First-principles data

With HSE06, we obtain for MgCdCl2Br2 (Cm) a theoretical direct gap Eg,dir of 4.831 eV.
Calculations on VMoWNbO8 (Pmmm) with r2SCAN (remark: doubtful) yield a mean density of states in a window of roughly ±0.4 eV centred on EF of 0.549 states/eV per atom.
With revPBE+D3(BJ), we obtain for a (1 0 1)-oriented surface of cassiterite (tin dioxide) (10.8-Å-thick slab) an ionization energy of 7.10 eV. As measured, SnO2 (rutile, P42/mnm) has an ionisation energy of 8.5 eV.
Calculations on a (1 0 0)-oriented surface of monoclinic ordered NaCl0.6I0.4 (C2/m, No. 12) (18.4-Å-thick slab) with PBEsol (remark: doubtful: it includes the strain energy of another functional's geometry) yield a surface formation energy of 0.27 J/m².
Calculations on a (10-10)-oriented surface of hexagonal TiO (titanium monoxide) (P-62m, No. 189) (7.1-Å-thick slab) with PBE yield a mean density of states in a window of roughly ±0.2 eV centred on EF of 0.706 states/eV per atom.
Calculations on a (1 0 0)-oriented surface of tetragonal O6 Sn1 Sr2 Ti1 (I4/m, No. 87) (5.7-Å-thick slab) with PBE yield an ionization energy of 5.40 eV.
Calculations on a (11-20)-oriented surface of trigonal Hg3 S1 Te2 (P3m1, No. 156) (8.9-Å-thick slab) with PBEsol (remark: doubtful: the cells may differ in a second way, such as a distortion that only some of them made, so their differences needn't come from the stated change) yield a surface formation energy of 0.11 J/m².
Calculations on a (11-20)-oriented surface of hexagonal NbP (niobium phosphide) (P-6m2, No. 187) (6.7-Å-thick slab) with PBE yield an E_vac − EF of 4.06 eV.
Calculations on a (010) film of BeNi3Al2 (about 12 Å thick ({110} on the underlying cubic axes), with Si for the outermost Al) with PBEsol yield a mean density of states in a window of roughly ±0.2 eV centred on EF of 0.480 states/eV per atom.
With vdW-DF, we obtain for trigonal NbS2 (niobium disulfide) (P-3m1, No. 164) an E_f of -1.24 eV/atom. Experiment gives NbS2 (phase not stated) a formation enthalpy of -356 kJ/mol (298.15 K).
Calculations on a (100)-oriented film of Nb1 O4 W1 (t_film ≈ 11 Å, surface ∥ parent {110}_tet) with PBE yield a mean density of states in a window of roughly ±0.2 eV centred on EF of 0.483 states/eV per atom.
Calculations on monoclinic ordered TiGe0.5Si1.5 (C2, No. 5) with PBEsol yield an E_f of -0.62 eV/atom.
Calculations on trigonal Al1 As3 Ga1 In1 (P3m1, No. 156) with PBE+D3(BJ) yield a theoretical band gap of 0.00 eV.
With PET-OMat-S (machine-learned potential), we obtain for hexagonal Mo1 N2 Ti1 (P-6, No. 174) an E_f of -0.93 eV/atom.
With r²SCAN+rVV10, we obtain for a (11-20)-oriented surface of rhombohedral ordered HgSe0.5Te0.5 (R3m, No. 160) (9.1-Å-thick slab) an E_vac − E_CBM of 4.45 eV.
Calculations on orthorhombic SiO2 (silica) (Pna21, No. 33) with HSE06 yield a theoretical direct gap Eg,dir of 7.397 eV. Experiment gives SiO2 (P42/mnm) an optical gap of 8.75 eV (single crystal, 290 K, optical absorption threshold).